At the MN15 level, pyrite-type GeN2 shows a calculated largest spacing between adjacent energy levels near the Fermi level of 6.157 eV and a calculated E_LUMO − E_HOMO of 6.157 eV.
According to DD-r²SCANH, monoclinic MgCd4HgTe6 (Cm) has a calculated largest spacing between adjacent energy levels near the Fermi level of 1.507 eV and a calculated E_LUMO − E_HOMO of 1.507 eV.
According to LAK, orthorhombic calcium titanium trioxide has a calculated largest spacing between adjacent energy levels near the Fermi level of 3.031 eV and a calculated E_LUMO − E_HOMO of 3.031 eV. In experiments on CaTiO3 (Pnma), the band gap is 3.62 eV (orthorhombic perovskite, powder, 300 K, UV-vis diffuse reflectance).
According to DFT-HSE06, trigonal ordered ZnSe0.5Te0.5 (P3m1) has a calculated largest spacing between adjacent energy levels near the Fermi level of 1.462 eV and a calculated E_LUMO − E_HOMO of 1.462 eV. When ZnSe0.5Te0.5 (alloy, F-43m) is measured, the band gap is 2.3 eV.
At the DFT-HSE06 level, Hf_{Mg} in chalcopyrite magnesium silicon arsenide (I-42d) (1/10 substitution) shows a calculated largest spacing between adjacent energy levels near the Fermi level of 1.138 eV, a calculated E_LUMO − E_HOMO of 0.295 eV, a net μ_spin per cell of 2 Bohr magnetons and a largest atomic spin magnetic moment of 0.845 Bohr magnetons. Measurements on undoped MgSiAs2 (I-42d) find an optical gap of 1.83 eV (at an unstated temperature).
At the DFT-HSE06 level, orthorhombic magnesium monosulfide (Pmmn) shows a calculated largest spacing between adjacent energy levels near the Fermi level of 4.426 eV and a calculated E_LUMO − E_HOMO of 4.426 eV.
At the DFT-HSE06 level, tetragonal Cs2AuMnBr6 (I4/mmm) shows a calculated largest spacing between adjacent energy levels near the Fermi level of 1.195 eV, a calculated E_LUMO − E_HOMO of 0.735 eV and a largest atomic spin magnetic moment of 4.122 Bohr magnetons.
According to DFT-PBEsol, Cs3Au2I (P4/mmm) has a calculated largest spacing between adjacent energy levels near the Fermi level of 1.530 eV and a calculated E_LUMO − E_HOMO of 1.530 eV.
According to HSE06+D3(BJ), orthorhombic Bi2OS2 (Cmme) has a calculated largest spacing between adjacent energy levels near the Fermi level of 1.357 eV and a calculated E_LUMO − E_HOMO of 1.357 eV. Experimentally, Bi2OS2 (tetragonal layered, CeOBiS2 type, P4/nmm) has a band gap of 0.99 eV (powder, diffuse reflectance).
According to HSE06+D3, Lu substituting for Sb in tetradymite-type Sb2SeTe2 (R-3m) (1 in 14) (remark: doubtful) has a calculated largest spacing between adjacent energy levels near the Fermi level of 0.757 eV and a calculated E_LUMO − E_HOMO of 0.757 eV. As measured, undoped Sb2SeTe2 (R-3m) has a band gap of 0.34 eV (296 K, optical transmission).
According to HSEsol, Sc_{Ag} in orthorhombic AgNCO (Cmcm) (12.5% Sc substitution) has a calculated largest spacing between adjacent energy levels near the Fermi level of 1.652 eV and a calculated E_LUMO − E_HOMO of 1.000 eV. In the lab, undoped AgNCO (Cmcm) shows an optical gap of 4.0 eV (optical).
At the DFT-HSE06 level, neutral Fe_{Mg} in orthorhombic MgFeAlO4 (Imma) (28-atom host supercell) (remark: doubtful) shows a calculated largest spacing between adjacent energy levels near the Fermi level of 1.177 eV.
At the DSH level, Ag substituting for K (site 1 of 2) in K2GeSe3 (P-1) (1 in 12) shows a calculated largest spacing between adjacent energy levels near the Fermi level of 3.652 eV and a calculated E_LUMO − E_HOMO of 3.652 eV.
At the DFT-HSE06 level, As substituting for Sb (site 1 of 3) in BiSb3S6 (P21/m) (16.7% As) shows a calculated largest spacing between adjacent energy levels near the Fermi level of 1.317 eV and a calculated E_LUMO − E_HOMO of 1.317 eV.
According to r²SCAN+D3(BJ)-ATM, rhombohedral ZnGa4As4S (R3m) has a calculated largest spacing between adjacent energy levels near the Fermi level of 1.113 eV and a calculated E_LUMO − E_HOMO of 1.113 eV.
According to DD-r²SCANH, a neutral O interstitial in KPO2F2 (Pnma) (24-atom cell) has a calculated largest spacing between adjacent energy levels near the Fermi level of 10.80 eV and a calculated E_LUMO − E_HOMO of 10.80 eV.
At the DFT-HSE06 level, neutral v_{Ca} in rhombohedral Rb4CaBr6 (R-3c) (44-atom host supercell) (remark: doubtful: the run may have ended in a false, metastable or unconverged electronic or spin state) shows a calculated largest spacing between adjacent energy levels near the Fermi level of 3.723 eV, a calculated E_LUMO − E_HOMO of 1.301 eV and a largest atomic spin magnetic moment of 0.271 Bohr magnetons.
At the DFT-HSE06 level, neutral v_{Se} (4-fold site) in monoclinic Cs2Li2ThSe4 (C2/m) (27-atom host supercell) shows a calculated largest spacing between adjacent energy levels near the Fermi level of 2.446 eV, a calculated E_LUMO − E_HOMO of 0.196 eV, a net μ_spin per cell of 0.000 Bohr magnetons and a largest atomic spin magnetic moment of 0.002 Bohr magnetons.
At the DSH level, orthorhombic Ba2InGaO5 (Ima2) shows a calculated largest spacing between adjacent energy levels near the Fermi level of 4.220 eV and a calculated E_LUMO − E_HOMO of 4.220 eV.
At the DFT-HSE06 level, Ca_{Ba} in rhombohedral Ba3W2O9 (R-3c) (1/6 substitution) shows a calculated largest spacing between adjacent energy levels near the Fermi level of 5.159 eV and a calculated E_LUMO − E_HOMO of 5.159 eV.
According to DFT-HSE06, double perovskite dicesium sodium yttrium hexachloride has a calculated largest spacing between adjacent energy levels near the Fermi level of 6.553 eV and a calculated E_LUMO − E_HOMO of 6.553 eV.
According to r²SCAN+rVV10, hexagonal GeSb4Te7 (P-3m1) has a calculated largest spacing between adjacent energy levels near the Fermi level of 0.361 eV and a calculated E_LUMO − E_HOMO of 0.361 eV. In the lab, GeSb4Te7 (amorphous) shows an optical gap of 0.5 eV (film, optical transmission).
According to DFT-HSE06, P substituting for N in β-TaNO (P21/c) (4.17% P) has a calculated largest spacing between adjacent energy levels near the Fermi level of 2.291 eV and a calculated E_LUMO − E_HOMO of 2.291 eV. Experiment gives undoped TaNO (P21/c) a band gap of 2.5 eV (approximate value).
According to mTASK, neutral v_{O} (site 4 of 4) in orthorhombic magnesium metasilicate (Imm2) (30-atom host supercell) has a calculated largest spacing between adjacent energy levels near the Fermi level of 5.192 eV and a calculated E_LUMO − E_HOMO of 5.192 eV. Experimentally, undoped MgSiO3 (enstatite, Pbca) has a band gap of 8.8 eV (300 K, normal-incidence specular reflectance).